PBEsol run on Al3Mg in #65, -1.5% biaxial strain in the (001) plane finished: average volume per atom = 17.2 Å³ per atom
PBE run on W4Ag in Fmmm, +2.4% biaxial strain in the (001) plane finished: average volume per atom = 16.9 Å³ per atom
r²SCAN+D3(BJ)-ATM run on MoSSe in #186 finished: average volume per atom = 19.4 Å³ per atom
r2SCAN run on Sn8Pb2Se5Te5 in #8, -0.8% biaxial strain in the (001) plane finished: average volume per atom = 30.8 Å³ per atom
GFN1-xTB (tight binding) run on BAs in #194 finished: average volume per atom = 17.1 Å³ per atom; vs expt.: BAs (F-43m): volume 13.63 Å³/atom (diffraction)
SevenNet-l3i5 (machine-learned potential) run on Cd2STe in #160 finished: average volume per atom = 31.0 Å³ per atom
PBEsol run on NiTeSe in #156, +2% uniaxial strain along [0001] finished: average volume per atom = 19.6 Å³ per atom
r2SCAN run on BiNaSe2 in #166 finished: average volume per atom = 26.8 Å³ per atom
PET-OMat-S (machine-learned potential) run on PdNi2Si6 in I4/mmm, at 4.5 GPa finished: average volume per atom = 13.9 Å³ per atom
PET-OMat-S (machine-learned potential) run on SnMgNa2 in #194, -1.5% biaxial strain in the (0001) plane finished: average volume per atom = 27.4 Å³ per atom; vs expt.: unstrained SnMgNa2 (P63/mmc): volume 27.85 Å³/atom (293 K, diffraction)
PBEsol run on AuCoAs in P-62m, at 2.5 GPa finished: average volume per atom = 14.7 Å³ per atom
SevenNet-l3i5 (machine-learned potential) run on trigonal Sc3LaB4O12 finished: average volume per atom = 11.4 Å³ per atom; vs expt.: Sc3LaB4O12 (Cc): volume 11.10 Å³/atom (diffraction)
MACE-MPA-0 (machine-learned potential) run on SnGe3S2Se2 in #44, at 2 GPa finished: average volume per atom = 22.3 Å³ per atom
PET-OMat-S (machine-learned potential) run on Co2Rh in #12 finished: average volume per atom = 12.1 Å³ per atom
PBE run on MnN in I-4m2, +0.75% biaxial strain in the (001) plane finished: average volume per atom = 10.0 Å³ per atom
PBEsol run on NaO3F in #198 finished: average volume per atom = 12.0 Å³ per atom
PBEsol run on ZnAl2O4 spinel in Fd-3m finished: average volume per atom = 9.5 Å³ per atom; vs expt.: volume 9.44 Å³/atom (diffraction)
r2SCAN run on CdPbTe2 in P3m1 finished: average volume per atom = 40.9 Å³ per atom
optB86b-vdW run on rocksalt InSe finished: average volume per atom = 25.4 Å³ per atom
PBE run on Zr2TiY in #156 finished: average volume per atom = 23.7 Å³ per atom
PBE run on Ta8C5 in R-3m, +1.5% uniaxial strain along [0001] finished: average volume per atom = 13.3 Å³ per atom
PBEsol run on TaMo2 in I4/mmm finished: average volume per atom = 16.0 Å³ per atom
PET-OMat-S+D3(BJ) (machine-learned potential) run on Zn3Pb2P2O2 in #139, -3.6% uniaxial strain along [100] finished: average volume per atom = 16.4 Å³ per atom
MACE-MPA-0 (machine-learned potential) run on ZnSnO2 in #160 finished: average volume per atom = 15.7 Å³ per atom
PW91 run on PdCaF6 in #148 finished: average volume per atom = 15.5 Å³ per atom; vs expt.: volume 14.18 Å³/atom (diffraction)
PET-MAD-S 1.6 (machine-learned potential) run on Pt6GeSi2 in #157, at 2 GPa finished: average volume per atom = 15.0 Å³ per atom
PBEsol run on Cd2CuO3 in Immm finished: average volume per atom = 12.0 Å³ per atom
PBEsol run on SiO2 in #1 finished: average volume per atom = 17.3 Å³ per atom; vs expt.: volume 14.74 Å³/atom (diffraction)
PBE run on In2NP in R3m finished: average volume per atom = 21.0 Å³ per atom
PBE run on Mo2WTaP4 in #25 finished: average volume per atom = 14.9 Å³ per atom
PBEsol+D3(BJ)-ATM run on AlYO3 in #74 finished: average volume per atom = 9.9 Å³ per atom; vs expt.: AlYO3 (P63/mmc): volume 12.34 Å³/atom (diffraction)
PBEsol run on Sn2STe in #123 finished: average volume per atom = 27.7 Å³ per atom